DFT results

compound  symmetry  system  functional  remark  result  expt.
Li₃Zr₂Ir₃B  R3m, rhombohedral  -1.5% uniaxial strain along [0001]  PET-OMAD-S (machine-learned potential)  -  atomic volume 13.6 Å³/atom  -
CaAg2O2  I41/amd  -  r2SCAN  -  frequency of the lowest Γ-point optical mode (negative values denote imaginary frequencies) -133.7 cm-1  -
Sr2TiPbO6  P4/mmm  -  r2SCAN  -  atomic volume 13.5 Å³/atom  -
Al₆PAs₃Sb₂  P3m1, trigonal  at 4 GPa  HSE06@PBE  -  theoretical band gap Eg 1.17 eV  -
Lu₂Ge₂O₅  P-3m1, trigonal  -  rVV10  -  cell length a 3.433 angstrom; lattice parameter c 12.82 angstrom; mass density 7.302 g/cc; average nearest-neighbour interatomic distance 2.292 angstrom  -
SnSi₃C₂Ge₂  Pm, monoclinic  at 20 GPa  MS2  -  density of states within about 0.2 eV of the Fermi energy 0.181 states/eV per atom  -
SrO  P6₃/mmc, hexagonal  started as P63/mmc  MACE-MPA-0 (machine-learned potential)  -  atomic volume 17.5 Å³/atom  SrO (Fm-3m): volume 17.18 Å³/atom (diffraction)
Hf₂Al₃C₄  P6₃/mmc, hexagonal  -  r2SCAN  -  atomic volume 11.7 Å³/atom  -
InGa₂P₃  P3m1, trigonal  +0.5% biaxial strain in the (0001) plane  GFN1-xTB (tight binding)  -  atomic volume 23.6 Å³/atom  -
SnO  Pmn21  -3% biaxial strain in the (010) plane  LDA  without LO-TO splitting  ω_max(Γ) 479 cm-1  -
FeAu₂CdZn₄  R-3m, rhombohedral  -  PET-OMat-S (machine-learned potential)  -  atomic volume 15.9 Å³/atom  -
Hg₂ZnTe₃  C2, monoclinic  -  PBE  doubtful  hole effective mass mh* harmonically averaged over directions 0.509 m₀  -
SrAl₂TiO₆  P4/mmm, tetragonal  -  PBE  without LO-TO splitting  ω_max(Γ) 868 cm-1  -
ordered Mg₀.₅Zn₀.₅O  R-3m, rhombohedral  -1.5% uniaxial strain along [0001]  PBE+U+D3(BJ)-ATM  -  atomic volume 9.6 Å³/atom  -
HfSnGe4Si2O16  C2/m  -  mBJ  -  hole effective mass mh* harmonically averaged over directions 1.797 m₀  -
zinc-blende AlN  -  +1.6% uniaxial strain along [111]  PBE  -  atomic volume 10.8 Å³/atom  unstrained AlN (P63mc): volume 10.43 Å³/atom (diffraction)